Simulation summary

Formula	Symmetry	Case	Functional	Remark	Result	expt.
MgAgSe2O6	C2/m	+2.4% uniaxial strain along [100]	GGA-PBEsol	without LO-TO splitting	maximum zone-center phonon frequency (no LO-TO splitting) 897 cm^-1	-
Sc4Al3N7	R-3m	-	r2SCAN meta-GGA	-	ρ<sub>calc</sub> 4.238 g/cm3; mean distance to the closest neighbouring atom 2.149 Å; unit-cell parameter a 3.050 Å; lattice parameter c 52.37 Å; mean distance d<sub>avg</sub> of the 6 nearest atoms from the Al site 2.101 Å	-
Mo<sub>6</sub>NbTi	P4/mmm	-	PET-OMat-S (machine-learned potential)	-	C<sub>44</sub> 61.46 GPa; Voigt-Reuss-Hill Poisson ratio ν<sub>VRH</sub> 0.344; longitudinal sound speed in the polycrystalline material 5.923 km s⁻¹; polycrystalline transverse sound velocity 2.885 km s⁻¹; Debye temperature from elastic wave velocities 382.8 K	-
InPd<sub>2</sub>Au<sub>2</sub>	C2/m	-	r2SCAN meta-GGA	-	mean distance d<sub>avg</sub> of the 12 nearest atoms from the Pd site 2.881 Å	-
K2Al2Po3Te	Fmm2	-	r2SCAN+SOC	-	calculated band gap 1.26 eV	-
2H-WS2	P63/mmc	-	r2SCAN+D3(BJ)	doubtful: two programs disagree under rev-vdW-DF2	lattice thermal conductivity (κ<sub>xx</sub> + κ<sub>yy</sub> + κ<sub>zz</sub>)/3 at 300 K with one isotope per element 177.3 W/mK	-
ScHOSe	P21/m	-	GGA-PBEsol	-	heat of formation -1.88 eV per atom	-
AgZr<sub>4</sub>Hf	P4/mmm	-	PET-MAD-S 1.6 (machine-learned potential)	-	C<sub>44</sub> 58.31 GPa; Voigt-Reuss-Hill Poisson ratio ν<sub>VRH</sub> 0.328; longitudinal sound speed in the polycrystalline material 3.927 km s⁻¹; polycrystalline transverse sound velocity 1.988 km s⁻¹; Debye temperature from elastic wave velocities 236.1 K	-
In4Al2As3Sb3	P3m1	-	PET-OMat-S (machine-learned potential)	-	bulk modulus 45 GPa	-
zincblende zinc(II) sulfide	-	+3% shear strain between [110] and [001]	DFT-LDA	-	calculated band gap 1.81 eV	unstrained ZnS (β, F-43m): band gap = 3.54 eV (300 K)
Ba5P4	Cmce	-	MS-PBEl	-	cell volume per atom 33.4 Å³/atom	Ba5P4 (Pnma): volume = 32.10 Å³/atom (diffraction)
ScB<sub>3</sub>N<sub>4</sub>	P-4m2	on the lattice of AlB3N4	GGA-PBEsol	without LO-TO splitting	maximum zone-center phonon frequency (no LO-TO splitting) 1160 cm^-1	-
Cd<sub>3</sub>PbSeTe<sub>3</sub>	Pmm2	-	r2SCAN+rVV10	-	cell volume per atom 35.7 Å³/atom	-
NbWRu6Si4	I4/mmm	-	HSE06 hybrid DFT	-	minimum optical phonon frequency ω<sub>min</sub> at the Γ point (imaginary modes negative) -46.00 cm^-1	-
Rb2CaMgBi2	P-4m2	-	r2SCAN+D3(BJ)	doubtful	static relative permittivity 11.2	-
RhB (rhodium monoboride)	I4/mmm	-	r2SCAN meta-GGA	-	cell volume per atom 11.9 Å³/atom	-